DFT results

AlNi12P3 (space group P4/mmm), biaxial ε_∥ = -0.8%, (100) plane by DFT (PBEsol) -> atomic volume 10.3 A^3/atom
C3Cl3N3 (space group C2/c) by rVV10 -> atomic volume 16.6 A^3/atom [experiment: C3Cl3N3 (Pmmn): volume 21.63 Å³/atom (diffraction)]
Pb7Se6Te (space group R3m) by DFT (r2SCAN) -> atomic volume 39.1 A^3/atom
WMnB (space group P4/mbm) by hybrid DFT (HSE06) (remark: doubtful) -> atomic volume 12.2 A^3/atom
HgZn5Se3Te3 (space group P3m1), at a pressure of 0.5 GPa by DFT (LDA) -> atomic volume 25.1 A^3/atom
Li2ScInS4 (space group P2221) by hybrid DFT (HSE06) -> atomic volume 22.9 A^3/atom
K4RbCsI6 (space group C2/m) by DFT (PBEsol) -> atomic volume 46.0 A^3/atom
InFe7CN (space group P42/mmc) by DFT (PBEsol) -> atomic volume 10.5 A^3/atom